Computed values

At the r²SCAN level, a (010) slab of Ti<sub>7</sub>Tl<sub>2</sub>Ga<sub>2</sub>B<sub>8</sub> [No. 31] shows a specific surface energy of 0.67 J/m^2.
According to r²SCAN, TaW<sub>4</sub> [No. 139] has a net spin moment of 0.00 μB/atom.
According to r2SCAN+rVV10, Na<sub>8</sub>Ag<sub>3</sub>Cd [No. 89] has a bulk modulus of 19 GPa.
According to r2SCAN+rVV10, K<sub>13</sub>Sc<sub>24</sub>S<sub>40</sub> [No. 166] has a bulk modulus of 53 GPa.
At the r²SCAN level, ThNi<sub>3</sub> [No. 194] shows a mean atomic volume of 15.2 A^3/atom.
At the r2SCAN+rVV10 level, Ag<sub>2</sub>Mg<sub>3</sub>Te<sub>4</sub> [No. 215] shows a ρ<sub>calc</sub> of 4.81 g/cm3, an energy relative to the most stable decomposition products of 55 meV per atom and a cohesive energy E<sub>c</sub> of 3.07 eV/atom.
At the r²SCAN level, NbSb3O8 [P-1] shows a calculated minimum direct energy gap of 2.72 eV.
According to DFT-LDA, interstitial H in WMoB2 [I41md] has a binding energy of an extra hydrogen atom to the host lattice of -1.16 eV, a V(host + one H atom) − V(host) of 2.7 Å^3 and a change in the cell's net magnetic moment due to a single hydrogen interstitial of 0.00 Bohr magnetons.
At the r²SCAN level, CaYScTiO<sub>6</sub> [No. 7] shows a net spin moment of 0.00 μB/atom.
According to r2SCAN+rVV10, CsCuMoTe<sub>4</sub> [No. 82] has a mean atomic volume of 33.7 A^3/atom.
At the r²SCAN level, the (120) surface of WMoCo2B2 [Pmn21] (no spin) shows a work function of 4.97 eV.
At the GGA-PBEsol level, ThMg<sub>34</sub>B<sub>70</sub> [No. 175] shows a net spin moment of 0.00 μB/atom.
According to r²SCAN, Tl<sub>4</sub>Pa<sub>5</sub>O<sub>15</sub> [No. 123] has a net spin moment of 0.00 μB/atom.
At the r²SCAN level, NiIrAlGe<sub>2</sub> [No. 99] (remark: the magnetic order is undecided) shows a maximum magnetic moment on an individual atom of 0.33 Bohr magnetons, a net magnetization of 0.00 T, a magnitude of the spin polarization at the Fermi level of 0.00 % and a ferromagnetic stabilization energy relative to the lowest competing magnetic order of -1 meV per magnetic atom.
At the r²SCAN level, HfCoCuSn [No. 216] shows a ΔH<sub>f</sub> of -0.21 eV/atom.
At the r²SCAN level, a neutral C vacancy in TiVGaC [Pnma] (C-rich) shows a formation enthalpy of 3.30 eV.
At the r²SCAN level, CaZnS<sub>2</sub> [No. 33] shows a ΔH<sub>f</sub> of -1.58 eV/atom.
At the r2SCAN+rVV10 level, Ba<sub>7</sub>CuBi<sub>2</sub> [No. 36] shows a mean atomic volume of 46.2 A^3/atom.
At the r2SCAN+U level, ZnV<sub>7</sub>O<sub>17</sub> [No. 2] shows a G of 26 GPa and an E of 66 GPa.
According to r2SCAN (on a learned potential's structures, which DFT didn't relax again where its forces were small, with any size correction from that potential's own relaxations), Sr4TiO6 [R-3c] (ion: O, by: vacancy, directions: 3) (remark: here with no correction for the supercell's size) has a 3D O vacancy migration barrier of 0.76 eV.
According to r²SCAN, Mg10Cu9Si2 [Fmm2] has a ρ<sub>calc</sub> of 4.45 g/cm3, an energy relative to the most stable decomposition products of 21 meV per atom, a cohesive energy E<sub>c</sub> of 3.09 eV/atom and a D(E<sub>F</sub>) of 0.23 per eV per atom.
At the r²SCAN level, RuZn₄Mg₇F₂₄ [No. 47] shows a mean atomic volume of 11.2 A^3/atom.
At the GGA-PBEsol level, CaPuO<sub>4</sub> [No. 166] shows a mean atomic volume of 12.2 A^3/atom.
According to r²SCAN, a (10-12) slab of Ca<sub>2</sub>Bi<sub>2</sub>O<sub>7</sub> [No. 152] (remark: may be polar) has a specific surface energy of 1.08 J/m^2.
At the r²SCAN level, La3MgRu9Rh6InAs48 [R-3] shows a net spin moment of 0.00 μB/atom.
According to r²SCAN, LuNi [No. 63] has a ρ<sub>calc</sub> of 10.53 g/cm3, a cohesive energy E<sub>c</sub> of 4.94 eV/atom and a D(E<sub>F</sub>) of 0.63 per eV per atom.
According to r²SCAN, the (100) surface of Ga4Al2O9 [C2/m] has a specific surface energy of 0.74 J/m^2.
At the r²SCAN level, the H interstitial in Hf<sub>2</sub>N<sub>3</sub> [No. 206] shows a binding energy of an extra hydrogen atom to the host lattice of 1.31 eV, a V(host + one H atom) − V(host) of 1.9 Å^3 and a change in the cell's net magnetic moment due to a single hydrogen interstitial of 0.00 Bohr magnetons.
In experiments on CsAgCdS2 (alloy, I4/mmm), the band gap is 2.42 eV (diffuse reflectance). According to HSE, CsAgCdS<sub>2</sub> [No. 66] has a calculated electronic band gap of 3.08 eV.
In the lab, V2O5 (Pmmn) shows a band gap of 2.17 eV. According to r2SCAN+U, γ′-V<sub>2</sub>O<sub>5</sub> has a calculated electronic band gap of 2.05 eV.
At the HSE06, of the electrons alone, at long wavelengths level, Ho<sub>2</sub>MgGeO<sub>6</sub> [No. 26] shows a n<sub>max</sub> − n<sub>min</sub> of 0.050 and a refractive index n of 1.868.
At the r²SCAN level, Cu<sub>2</sub>Ni<sub>2</sub>VW<sub>3</sub>O<sub>16</sub> [No. 1] shows a ρ<sub>calc</sub> of 7.39 g/cm3, a cohesive energy E<sub>c</sub> of 5.64 eV/atom and a D(E<sub>F</sub>) of 0.175 per eV per atom.